Simulation summary

At the GGA-PBEsol level, a neutral Se vacancy (next to 2 Nb and 1 W) in a sheet of NbWS2Se2 (36-atom cell) shows an electronic density of states near the Fermi level (within about 0.4 eV) of 0.422 states/eV per atom.
At the HSE level, the (11-20) surface of InScO3 (P3m1) (6.7 Å film) shows an ionization potential of 6.11 eV.
At the RPBE level, Br substituting for Se (site 1 of 2) in Ge2SSe3 (C2) (under +2% of biaxial strain in the (100) plane ({001} on the underlying tetragonal axes), 1 in 18) shows a net spin magnetisation per cell of 0.999 μB and a largest atomic spin magnetic moment of 0.155 μB.
According to rev-vdW-DF2, a 2D sheet of rhombohedral GeSe (1-layer) has a cleavage energy E_cl of 0.49 J/m^2.
According to DFT-LDA, InGaAl2P3N (Pm) (remark: doubtful: it includes the strain energy of another functional's geometry) has an alloy formation enthalpy from the Pm parent compounds InGaAl2N4 and InGaAl2P4 of 132.8 meV atom⁻¹.
According to GGA-PBEsol, Ti4Si3Ge (Fmmm, No. 69) has an electronic density of states near the Fermi level (within about 0.4 eV) of 0.611 states/eV per atom.
According to r²SCAN, In incorporated on the Sn sublattice (In_Sn) (12-fold site) in La3Co4Sn13 (Pm-3n, No. 223) (substitution level 1/26) has a substitution energy of -0.15 eV.
At the PBE+D3 level, Bi4Se2S3Te (Cm, No. 8) shows a volume per atom of 28.5 A^3/atom.
At the GGA-PBEsol level, the (101) Th2Al surface (I4/mcm, No. 140) (d_slab = 6.7 Å) shows a work function of 3.31 eV.
At the GGA-PBEsol level, Bi4O4IBr3 (Pm, No. 6) shows a ΔE_f of -1.12 eV atom⁻¹.
As measured, WC (P-6m2) has a mean surface energy of 2.8 J/m². According to SevenNet-l3i5 (machine-learned potential), the (11-20) hexagonal WC surface (P-6m2, No. 187) (d_slab = 10.2 Å) has a surface energy per unit area of 4.89 J/m^2.
According to GGA-PBEsol, MgSn (Pmmn, No. 59) has an electronic density of states near the Fermi level (within about 0.2 eV) of 0.467 states/eV per atom.
At the GGA-PBE level, a 2D sheet of B4P3N shows a nearest-neighbor distance averaged over all atoms of 1.650 Å, a vertical height h between the lowest and highest atoms of 0.000 Å, a unit-cell parameter a of 6.093 Å, a mean separation ⟨d⟩ between nitrogen and its 3 closest neighbors of 1.525 Å and a mean separation ⟨d⟩ between phosphorus and its 3 closest neighbors of 1.845 Å.
At the rev-vdW-DF2 level, ScIn2Al3N6 (Cm) shows an electron effective mass m* of 0.24 mₑ.
At the PBE+rVV10L level, N incorporated on the O sublattice (N_O) in WO3 (Pm-3m, No. 221) (substitution level 1/24) shows a net spin magnetisation per cell of 1 μB and a largest atomic spin magnetic moment of 0.449 μB.
At the WC level, the (110) Fe5CoNi4 surface (P2/m, No. 10) (d_slab = 8.5 Å) shows a magnetization M of 1.79 μB per atom.
According to GGA-PBEsol, a 2D sheet of HfVSe4 (C2/m, No. 12) (2-layer-thick film) has a work function of 5.40 eV.
According to MACE-MPA-0 (machine-learned potential), Bi substituting for Sb in Cu2Sb (P4/nmm) (1 in 8) has a substitution energy of 0.36 eV.
At the PET-MAD-S 1.6 (machine-learned potential) level, the (001) NaPF6 surface (Fm-3m, No. 225) (d_slab = 7.8 Å) shows a surface energy per unit area of 0.15 J/m^2.
At the GGA-PBEsol level, Cs2KGaCl6 (F-43m, No. 216) shows a density ρ of 2.915 g cm⁻³, a nearest-neighbor distance averaged over all atoms of 2.754 Å, a unit-cell parameter a of 11.02 Å, a mean separation ⟨d⟩ between cesium and its 6 closest neighbors of 3.529 Å and a mean separation ⟨d⟩ between potassium and its 6 closest neighbors of 3.915 Å.
According to DFT-LDA, the (010) MgCdZn2O4 surface (Amm2, No. 38) (d_slab = 11.8 Å) has a surface energy per unit area of 2.67 J/m^2.
According to GGA-PBEsol, the (11-20) delta-WN surface (P-6m2, No. 187) (d_slab = 10.0 Å) (remark: doubtful: it includes the strain energy of another functional's geometry) has a surface energy per unit area of 2.40 J/m^2.
In the lab, Sb2Te3 (R-3m) shows a volume of 31.97 Å³/atom (302 K, diffraction). At the PBE+D3(BJ) level, Sb2Te3 (Pnma, No. 62) shows a volume per atom of 31.6 A^3/atom.
Measurements on bulk Ga2S3 (Cc) find a band gap of 3.4 eV. According to HSE06@PBE, the (010) monoclinic Ga2S3 surface (Cc, No. 9) (d_slab = 12.8 Å) has a calculated smallest direct gap of 2.774 eV.